First-principles data

## hexagonal Fe6Ge6Zr (space group P6/mmm), (11-20) biaxial strain, ε = -2.4%
r2SCAN meta-GGA results
lattice constant a: 4.991 Å
lattice constant c: 7.965 Å
density: 8.181 g/cm³
mean distance to the nearest neighbour: 2.486 Å
shortest distance from Ge to its first shell of neighbours: 2.451 Å
longest distance from Ge to its first shell of neighbours: 2.735 Å
experiment: unstrained Fe6Ge6Zr (P6/mmm): a = 5.041, c = 8.027 Å (diffraction)

## anatase-type zirconia (space group I4_1/amd), (001) biaxial strain, ε = -1%
GGA-PBEsol results
lattice constant a: 3.961 Å
lattice constant c: 10.80 Å
density: 4.828 g/cm³
mean distance to the nearest neighbour: 2.054 Å
shortest distance from Zr to its first shell of neighbours: 2.054 Å
longest distance from Zr to its first shell of neighbours: 2.157 Å
experiment: unstrained ZrO2 (phase not stated): density 5.8 g/cm³ (ceramic, 298 K)

## trigonal InNPSb (space group P3m1)
PBE+D3(BJ) results
lattice constant a: 3.623 Å
lattice constant c: 7.932 Å
density: 5.185 g/cm³
mean distance to the nearest neighbour: 2.338 Å
shortest distance from P to its first shell of neighbours: 2.563 Å
longest distance from P to its first shell of neighbours: 2.563 Å

## orthorhombic Co2PdRuSi8 (space group Pmmm), under 12 GPa
GGA-PBEsol results
lattice constant a: 3.685 Å
lattice constant b: 5.743 Å
lattice constant c: 7.350 Å
density: 5.872 g/cm³
mean distance to the nearest neighbour: 2.276 Å
shortest distance from Si to its first shell of neighbours: 2.234 Å